Task: estimate the hybrid DFT (HSE06) result for thallium yttrium telluride (TlYTe$_2$) (R-3m, No. 166).
Answer: enthalpy of formation -1.2 eV/atom

Task: estimate the hybrid DFT (HSE06) result for rubidium potassium cobalt fluoride (Rb$_2$KCoF$_6$) (Immm, No. 71).
Answer: Heyd–Scuseria–Ernzerhof (HSE06) energy gap E$_g$ 4.19 eV

Q: What does DFT (r2SCAN) give for LiMn2AsS (P4/nmm, no. 129)?
A: The theoretical band gap E$_g$ is 1.0 eV.

Q: What does HSEsol give for cadmium aluminum chloride (CdAlCl$_5$) (I-4, No. 82)?
A: The enthalpy of formation is -1.4 eV/atom.

Q: What does DFT (PBE) give for PrAl2Si2 (P-3m1, no. 164)?
A: The enthalpy of formation is -0.4 eV/atom.

Task: estimate the DFT (r2SCAN) result for gold indium antimonide (Au$_2$In$_3$Sb) (Cmmm, No. 65).
Answer: calculated density 9.76 g/cm³, energy above the lowest-energy combination of other phases 60 meV/atom, atomisation energy per atom 2.96 eV/atom and electronic density of states at the Fermi level N(E$_F$) 0.29 per eV per atom

Task: estimate the r2SCAN+rVV10 result for strontium nickel oxide (SrNi$_2$O$_5$) (P-1, No. 2) (ISPIN = 1).
Answer: calculated density 4.99 g/cm³ and atomisation energy per atom 4.83 eV/atom

Q: What does DFT (r2SCAN) give for scandium zirconium phosphide (ScZrP) (P-3m1, No. 164)?
A: The rigidity modulus is 41 GPa and the modulus of elasticity is 106 GPa.

Q: What does DFT (r2SCAN) give for barium lanthanum sulfide (BaLa$_2$S$_4$) (I-42d, No. 122)?
A: The ion-clamped dielectric constant (r²SCAN) is 6.51.

Q: What does DFT (r2SCAN) give for tungsten beryllium carbide (WBe$_2$C$_2$) (P6$_3$/mmc, No. 194)?
A: The theoretical direct gap E$_g$^dir is 0.09 eV.

Task: estimate the G0W0 from r2SCAN (with r2SCAN's spin-orbit coupling added) result for RbAuF4 (Pm-3m).
Answer: theoretical E$_g$^dir (G0W0+SOC) 7.76 eV and theoretical G₀W₀+SOC gap difference E$_g$(direct) − E$_g$(fundamental) 0.00 eV

Q: What does r2SCAN linear response, Monte Carlo give for strontium rhenium oxide (SrReO$_3$) (Pm-3m, No. 221)?
A: The antiferromagnetic ordering temperature T_N from linear-response exchange parameters is 1159 K.

Q: What does DFT (r2SCAN) give for GdHf2TaB6 (Pm)?
A: The enthalpy of formation is -0.8 eV/atom.

As measured, NaFeO2 (Pna21) has a Néel temperature of 723 K (β, orthorhombic).
Task: estimate the r2SCAN fit to orders, Monte Carlo result for NaFeO2 (Pna21) (transition: Néel).
Answer: Néel temperature from energy mapping 1031 K

Q: What does DFT (r2SCAN) give for La$_2$PdIn$_8$ intermetallic (P4/mmm, No. 123)?
A: The theoretical band gap E$_g$ is 0.0 eV.

Experiment gives BAsO4 (I-4) a volume of 11.26 Å³/atom (diffraction).
Task: estimate the r2SCAN+rVV10 result for cristobalite-type boron arsenate (I-4, No. 82).
Answer: volume per atom 11 A^3/atom